DFT results

GdBiO3 (#8)
functional: DD-RSH-CAM
theoretical widest gap near the Fermi level: 4.773 eV
theoretical gap between filled and empty levels: 4.773 eV
largest spin moment on one atom: 6.972 μB
measured: GdBiO3 (fluorite-type cubic, Fm-3m): band gap 2.25 eV (powder, UV-Vis diffuse reflectance)

MgGeP2 (#122), silver atom occupying a magnesium lattice site, 25% Ag
functional: HSE06
theoretical widest gap near the Fermi level: 1.524 eV
theoretical gap between filled and empty levels: 0.000 eV
measured: undoped MgGeP2 (sphalerite, F-43m): band gap 2.0 eV